Q: What does SevenNet-l3i5 (machine-learned potential) give for hexagonal Mn2InSb in P-6m2 (remark: without LO-TO splitting)?
A: The highest phonon wavenumber at q = 0 (without LO–TO splitting) is 237 cm⁻¹.

Q: What does rigid-ion Morse (force field) give for orthorhombic ordered Ge0.5Si0.5O2 in Cmmm (remark: without LO-TO splitting)?
A: The highest phonon wavenumber at q = 0 (without LO–TO splitting) is 1003 cm⁻¹.

Q: What does GFN1-xTB (tight binding) give for Ga4P2AsSb in R3m (on the lattice of In4P2AsSb) (remark: without LO-TO splitting)?
A: The highest phonon wavenumber at q = 0 (without LO–TO splitting) is 253 cm⁻¹.

Q: What does PET-OMAD-S (machine-learned potential) give for tetragonal ordered Hf0.5Zr0.5Se2 in P-4m2 (pressurized to 3 GPa) (remark: without LO-TO splitting)?
A: The highest phonon wavenumber at q = 0 (without LO–TO splitting) is 243 cm⁻¹.

Task: estimate the PBE+D3(BJ) result for Ga4Se3S in P3m1 (remark: without LO-TO splitting).
Answer: highest phonon wavenumber at q = 0 (without LO–TO splitting) 324 cm⁻¹
As measured, Ga4Se3S (alloy, P-6m2) has a highest zone-centre phonon of 324.9 cm⁻¹ (300 K, Raman scattering).

Task: estimate the rev-vdW-DF2 result for beta-SnSe ((010) in-plane biaxial strain of -1%) (remark: without LO-TO splitting).
Answer: highest phonon wavenumber at q = 0 (without LO–TO splitting) 156 cm⁻¹

Task: estimate the CHGNet 0.3.0+D3(BJ) (machine-learned potential) result for α-LiAlO2 in R-3m (uniaxially strained by +1.6% along [1-100]) (remark: without LO-TO splitting).
Answer: highest phonon wavenumber at q = 0 (without LO–TO splitting) 642 cm⁻¹

Task: estimate the GGA-PBE result for cubic Sn7C in P-43m (remark: without LO-TO splitting).
Answer: highest phonon wavenumber at q = 0 (without LO–TO splitting) 405 cm⁻¹

Task: estimate the MACE-MPA-0 (machine-learned potential) result for InAlP2 in P-4m2 (-1% uniaxial strain along [001]) (remark: without LO-TO splitting).
Answer: highest phonon wavenumber at q = 0 (without LO–TO splitting) 394 cm⁻¹

Task: estimate the PET-MAD-S 1.6+D3(BJ) (machine-learned potential) result for PbS2 in P42/nmc (remark: without LO-TO splitting).
Answer: highest phonon wavenumber at q = 0 (without LO–TO splitting) 308 cm⁻¹

Task: estimate the r²SCAN result for rock-salt ScN (remark: without LO-TO splitting).
Answer: highest phonon wavenumber at q = 0 (without LO–TO splitting) 307 cm⁻¹
Measurements on ScN (Fm-3m) find a highest zone-centre phonon of 340.7 cm⁻¹ (film, spectroscopic ellipsometry).

Task: estimate the GGA-PBEsol result for tetragonal ordered NiZnSb0.5As0.5 in P4mm (uniaxially strained by -1% along [001]) (remark: without LO-TO splitting).
Answer: highest phonon wavenumber at q = 0 (without LO–TO splitting) 240 cm⁻¹

Q: What does DFT-LDA give for tetragonal ordered BaZr0.5Ti0.5O3 in P4mm (uniaxially strained by +2% along [100]) (remark: without LO-TO splitting)?
A: The highest phonon wavenumber at q = 0 (without LO–TO splitting) is 753 cm⁻¹.

Q: What does PET-OMat-S (machine-learned potential) give for orthorhombic ZrTa3Si4 in Pmm2 (remark: without LO-TO splitting)?
A: The highest phonon wavenumber at q = 0 (without LO–TO splitting) is 393 cm⁻¹.

Q: What does r²SCAN give for GaAlNP in R3m (at 5 GPa) (remark: without LO-TO splitting)?
A: The highest phonon wavenumber at q = 0 (without LO–TO splitting) is 581 cm⁻¹.

Q: What does PET-OMAD-S (machine-learned potential) give for tetragonal TaSbO5 in I4mm (remark: without LO-TO splitting)?
A: The highest phonon wavenumber at q = 0 (without LO–TO splitting) is 989 cm⁻¹.

Q: What does SevenNet-l3i5 (machine-learned potential) give for orthorhombic BaTiO3 in Amm2 (+2.4% (100) biaxial strain, out-of-plane dimension fixed) (remark: without LO-TO splitting)?
A: The highest phonon wavenumber at q = 0 (without LO–TO splitting) is 589 cm⁻¹.
In the lab, unstrained BaTiO3 (Amm2) shows a highest zone-centre phonon of 532 cm⁻¹ (Raman scattering).

Q: What does PET-MAD-S 1.6+D3(BJ) (machine-learned potential) give for Zn4SeTe3 in R3m (remark: without LO-TO splitting)?
A: The highest phonon wavenumber at q = 0 (without LO–TO splitting) is 223 cm⁻¹.

Q: What does GGA-PBE give for rhombohedral ordered Sc0.5Al0.5N in R-3m (remark: without LO-TO splitting)?
A: The highest phonon wavenumber at q = 0 (without LO–TO splitting) is 668 cm⁻¹.

Q: What does PET-MAD-S 1.6 (machine-learned potential) give for monoclinic TaNb2P3 in Cm (remark: without LO-TO splitting)?
A: The highest phonon wavenumber at q = 0 (without LO–TO splitting) is 377 cm⁻¹.

Q: What does GGA-PBE give for cubic LuSe in Fm-3m (at the lattice parameters of LuS) (remark: without LO-TO splitting)?
A: The highest phonon wavenumber at q = 0 (without LO–TO splitting) is 234 cm⁻¹.

Task: estimate the AM05 result for NaCd3 in Pm-3m (remark: without LO-TO splitting).
Answer: highest phonon wavenumber at q = 0 (without LO–TO splitting) 219 cm⁻¹

Task: estimate the GGA-PBEsol result for orthorhombic ordered ZnSe0.5Te0.5 in Pmn2_1 (remark: without LO-TO splitting).
Answer: highest phonon wavenumber at q = 0 (without LO–TO splitting) 213 cm⁻¹

Task: estimate the GGA-PBEsol result for cubic Mg2LaNbO6 in Fm-3m (remark: without LO-TO splitting).
Answer: highest phonon wavenumber at q = 0 (without LO–TO splitting) 872 cm⁻¹